Task: estimate the revPBE result for MnCo3 (space group R-3m) (-1.5% biaxial strain in the (0001) plane).
Answer: net magnetization 2.00 μB per atom
Measurements on unstrained Co0.75Mn0.25 (alloy, Fm-3m) find a saturation moment per atom of 0.5 μB (magnetisation).

Task: estimate the optB88-vdW result for MoSTe (space group R3m) (remark: without LO-TO splitting).
Answer: highest optical phonon frequency at Γ 396 cm⁻¹

Q: What does optB86b-vdW give for CoCu (space group P-6m2)?
A: The average DOS within approximately ±0.2 eV of the Fermi level is 1.052 states/eV per atom, the ⟨vF⟩ is 3.091 10⁵ m/s, the spin polarisation of the electronic states near the Fermi level is -67.82 % and the largest local magnetic moment (spin contribution) is 1.621 μ_B.

Q: What does r²SCAN give for Ag2Mn2Si2O7 (space group Ama2)?
A: The net magnetization is 0.00 μB per atom.